formula; symmetry; system; theory; remark; result; experiment
Ag₃Sn; I4/mmm, no. 139; -; r²SCAN; -; electrical resistivity at 300 K 10.0 uOhm cm; Ag3Sn (Cu3Ti type (oP8), Pmmn): resistivity = 12.5 μΩ cm
Sr₂CaMgSe₄; P2/m, no. 10; temperature: 300 K; r2SCAN+rVV10; -; "lattice thermal conductivity (k_L) 2.9 W/m-K; lattice thermal conductivity without isotope scattering 3.0 W/m-K; lattice contribution to the thermal conductivity with 100 nm grains 2.1 W/m-K; lattice thermal diffusivity α_L 2.0 mm²/s; constant-volume heat capacity 1.50 MJ/(m³ K); specific-heat-weighted anharmonic phonon linewidth in percent of frequency 2.8"; -
La₃AsO₃; C2/m, no. 12; -; HSE06; -; "high-frequency dielectric constant 6.50; refractive index n 2.55; optical birefringence 0.404; sub-gap reflectivity R 0.191; electronic contribution to the polarizability 22.8 Å³ per formula unit"; -
V2H; I41/amd; -; r²SCAN; -; "ω_p (E ∥ a) 5.5 eV; plasma energy along the c axis 4.5 eV"; -
Cd2OSe; Pnma; at 300 K; r²SCAN; -; "intragrain lattice thermal conductivity along a for a grain size of 100 nm 0.80 W/m-K; lattice thermal conductivity κ_L of an individual 100 nm crystallite along the b axis 1.5 W/m-K; intragranular κ_lat along the c axis (grain size 100 nm) 0.81 W/m-K"; -
ZrSiO₄; I4₁/amd, no. 141; -; r²SCAN; without LO-TO splitting; highest Γ-point phonon frequency 1011 1/cm; highest zone-centre phonon = 1008 cm⁻¹ (zircon, tetragonal, Raman spectroscopy)
MnP4; Cc; at 600 K; r²SCAN; -; "upper cut-off frequency enclosing 50% of the integrated spectral thermal conductivity κ(ω) for 100 nm grains 149 1/cm; upper cut-off frequency enclosing 90% of the integrated spectral thermal conductivity κ(ω) for 100 nm grains 265 1/cm"; -
Lu₄Zr₃O₁₂; P-1, no. 2; temperature: 300 K; r²SCAN; -; "intragrain lattice thermal conductivity along a for a grain size of 100 nm 2.9 W/m-K; lattice thermal conductivity κ_L of an individual 100 nm crystallite along the b axis 3.5 W/m-K; intragranular κ_lat along the c axis (grain size 100 nm) 2.9 W/m-K"; -
Bi₆ZrO₈(PO₄)₂; C2, no. 5; -; r²SCAN; -; "refractive index for light polarized at θ = 83° from z and φ = 180° from x 2.091; n_b 2.179; refractive index for light polarized at θ = 7° from z and φ = 0° from x 2.214"; -
Na₃AuO₂; P4₂/mnm, no. 136; negative charge carriers (e⁻); HSE06 + SOC; -; "highest power factor normalised by the relaxation time at 300 K 11 ×10¹⁰ W/(m K² s); highest power factor normalised by the relaxation time at 600 K 25 ×10¹⁰ W/(m K² s); highest power factor normalised by the relaxation time at 900 K 33 ×10¹⁰ W/(m K² s)"; -
Ba2SrS3; Immm; holes; r2SCAN + SOC; -; "highest power factor normalised by the relaxation time at 300 K 29 ×10¹⁰ W/(m K² s); highest power factor normalised by the relaxation time at 600 K 69 ×10¹⁰ W/(m K² s); highest power factor normalised by the relaxation time at 900 K 92 ×10¹⁰ W/(m K² s)"; -
SiO2; Cmcm; -; r²SCAN; "has imaginary modes; without LO-TO splitting"; highest Γ-point phonon frequency 1266 1/cm; SiO2 (P42/mnm): highest zone-centre phonon = 966.2 cm⁻¹ (Raman)
MnSnO₄; I-4m2, no. 119; temperature: 600 K; r2SCAN+U; -; "wavenumber below which vibrational modes carry 50% of the heat current 90 1/cm; wavenumber below which vibrational modes carry 90% of the heat current 256 1/cm"; -
Ba₃FeSbO₇; I4mm, no. 107; temperature: 300 K; r2SCAN+U; -; "intragrain lattice thermal conductivity along a for a grain size of 100 nm 4.7 W/m-K; lattice thermal conductivity κ_L of an individual 100 nm crystallite along the b axis 4.7 W/m-K; intragranular κ_lat along the c axis (grain size 100 nm) 1.2 W/m-K"; -
GaOF; P4₁2₁2, no. 92; negative charge carriers (e⁻); HSE06 + SOC; -; "highest power factor normalised by the relaxation time at 300 K 2.6 ×10¹⁰ W/(m K² s); highest power factor normalised by the relaxation time at 600 K 7.1 ×10¹⁰ W/(m K² s); highest power factor normalised by the relaxation time at 900 K 13 ×10¹⁰ W/(m K² s)"; -
AgZn2GaSe4; I-42m; electrons; r2SCAN + SOC; -; "Seebeck coefficient (1e+18 cm⁻³ doping, 900 K) -368 μV/K; Seebeck coefficient (1e+19 cm⁻³ doping, 900 K) -185 μV/K; Seebeck coefficient (1e+20 cm⁻³ doping, 900 K) -64 μV/K"; -
NiP₂Se₆; C2, no. 5; -; HSE06 + SOC; -; "intrinsic conductivity normalised by the relaxation time τ at 300 K 5e-05 ×10¹⁸ per Ω m s; intrinsic conductivity normalised by the relaxation time τ at 600 K 0.033 ×10¹⁸ per Ω m s; intrinsic conductivity normalised by the relaxation time τ at 900 K 0.36 ×10¹⁸ per Ω m s"; -
Mn3B4; Immm; at 300 K; r²SCAN; -; "wavenumber below which vibrational modes carry 50% of the heat current 132 1/cm; wavenumber below which vibrational modes carry 90% of the heat current 203 1/cm"; -
Ni3Ti-type ZrPd₃; -; -; r²SCAN; -; electrical resistivity at 300 K 15.0 uOhm cm; -
scheelite LuVO₄; -; temperature: 600 K; r²SCAN; -; "wavenumber below which vibrational modes carry 50% of the heat current 64 1/cm; wavenumber below which vibrational modes carry 90% of the heat current 312 1/cm"; -
BaSr₂CoO₅; I4/mcm, no. 140; -; r2SCAN+U; -; "Ba RMS displacement per axis at 0 K 0.038 Å; Sr RMS displacement per axis at 0 K 0.040 Å; Co RMS displacement per axis at 0 K 0.038 Å; O RMS displacement per axis at 0 K 0.066 Å"; -
SrLaMnSbO₆; Pc, no. 7; -; r2SCAN+U and HSE06; signs depend on the cell's orientation; "piezoelectric stress constant (e11) -0.26 C m⁻²; piezoelectric stress constant (e12) -0.04 C m⁻²; piezoelectric stress constant (e13) -0.01 C m⁻²; piezoelectric stress constant (e15) 0.05 C m⁻²; piezoelectric stress constant (e24) -0.09 C m⁻²; piezoelectric stress constant (e26) -0.07 C m⁻²"; -
rock-salt SnTe; -; Sn 3d core-level photoemission, reference: white tin, in space group 141; r²SCAN; -; "Fermi-referenced E_B 486.00 eV; BE shift 1.10 eV; initial-state component of the XPS chemical shift 0.72 eV; final-state contribution to the CLS 0.38 eV"; -
Rb₂SrV₄O₁₂; P4/nbm, no. 125; -; HSE06; -; "high-frequency dielectric constant 2.93; refractive index n 1.71; optical birefringence 0.041; sub-gap reflectivity R 0.069; electronic contribution to the polarizability 31.4 Å³ per formula unit"; -
BaGa₂As₂O₇; R32, no. 155; p-type conduction; HSE06 + SOC; -; "Seebeck coefficient (1e+18 cm⁻³ doping, 600 K) 801 μV/K; Seebeck coefficient (1e+19 cm⁻³ doping, 600 K) 603 μV/K; Seebeck coefficient (1e+20 cm⁻³ doping, 600 K) 406 μV/K; Seebeck coefficient (1e+21 cm⁻³ doping, 600 K) 217 μV/K"; -
AgBS₂; P2₁, no. 4; -; r²SCAN; -; "mean on-site force constant Φ_ii of Ag 47 N/m; mean on-site force constant Φ_ii of B 279 N/m; mean on-site force constant Φ_ii of S 202 N/m"; -
Sr₂OTe; P4/nmm, no. 129; -; r2SCAN+rVV10; -; average volume per atom 26.8 Å^3/atom; -
Li₂SiF₆; P321, no. 150; negative charge carriers (e⁻); r2SCAN + SOC; -; "Seebeck coefficient (1e+18 cm⁻³ doping, 600 K) -531 μV/K; Seebeck coefficient (1e+19 cm⁻³ doping, 600 K) -335 μV/K; Seebeck coefficient (1e+20 cm⁻³ doping, 600 K) -154 μV/K"; -
LiNbO3-type FeScO₃; -; -; r2SCAN+U and HSE06; signs depend on the cell's orientation; "piezoelectric charge constant (d15) -5.5 pC/N; piezoelectric charge constant (d22) -0.9 pC/N; piezoelectric charge constant (d31) 0.2 pC/N; piezoelectric charge constant (d33) -5.2 pC/N"; -
DyNi4As2; P42/mnm; -; r²SCAN; -; "superconducting transition temperature for μ* = 0.10 without 4f moments 0.00 K; superconducting transition temperature for μ* = 0.16 without 4f moments 0.00 K"; -
rhombohedral BaTiO₃; -; -; r²SCAN; -; "α_V/3 at 100 K 6.4 ×10⁻⁶ K⁻¹; α_V/3 at 200 K 9.2 ×10⁻⁶ K⁻¹; α_V/3 at 300 K 9.9 ×10⁻⁶ K⁻¹; α_V/3 at 400 K 10.2 ×10⁻⁶ K⁻¹; α_V/3 at 500 K 10.3 ×10⁻⁶ K⁻¹; α_V/3 at 700 K 10.4 ×10⁻⁶ K⁻¹"; BaTiO3 (P4mm): linear thermal expansion coefficient = 9.6 10⁻⁶/K (unstrained bulk)
Pd₃As₂S₈; P-3m1, no. 164; -; r2SCAN+rVV10 and r2SCAN; -; "frequency of the most intense IR-active phonon 515 1/cm; highest infrared intensity among the vibrational modes 1018 km/mol; ΣI_IR 1643 km/mol; highest polar longitudinal optical phonon frequency 536 1/cm"; -